Computed values

InBiSb2O8 in I-4, no. 82
functional: r²SCAN
enthalpy of formation: -1.5 eV/atom

Ag7Ni2 in I4/mmm, started as Immm
functional: PET-OMat-S (machine-learned potential)
energy relative to the I4/mmm phase: -49.74 meV/atom

In3Ga2BAs6 in P3m1, no. 156
functional: PET-OMAD-S (machine-learned potential)
atomic volume: 24 Å³/atom

tetradymite (Bi2Te2S) in R-3m, no. 166, applied [1-100]–[0001] shear of +6.75%
functional: BEEF-vdW
strain energy per atom: 2.398 meV/atom
shear component of the stress tensor: 0.234 GPa

Y2Pt6Al in C2/m, no. 12, +0.75% isotropic strain within the (001) plane
functional: PBEsol
DOS near E_F (about ±0.2 eV): 0.436 states/eV per atom
strain energy per atom: 1.765 meV/atom
mean in-plane stress σ_∥ (positive = tensile): 2.142 GPa

ScHfSn in P4/nmm, no. 129
functional: LAK
remark: doubtful: it includes the strain energy of another functional's geometry
enthalpy of formation: -0.4 eV/atom

LaPdCuLi in R3m, no. 160, applied [11-20]–[1-100] shear of +2.4%
functional: r2SCAN+SOC
calculated energy band gap: 0.0 eV

CaMn2As2 in P4/nmm
functional: PBEsol
remark: not the ground state
DOS spin polarization near E_F: -25.77 %
maximum local spin moment: 3.195 μ_B

YRu2BP in Cmcm
functional: LDA
atomic volume: 14 Å³/atom

RbCdCl2Br in P4/mmm, no. 123, [001] axis strained uniaxially by -1%
functional: LDA
effective mass of electrons: 0.19 m_0

Zr2SiC in P63/mmc
functional: PBEsol
DOS near E_F (about ±0.2 eV): 0.343 states/eV per atom

ordered Cd0.8Zn0.2O in I4, no. 79
functional: HSE06
calculated energy band gap: 1.0 eV
measured: Cd0.8Zn0.2O (alloy, Fm-3m): optical gap = 2.52 eV (film, Optical gap)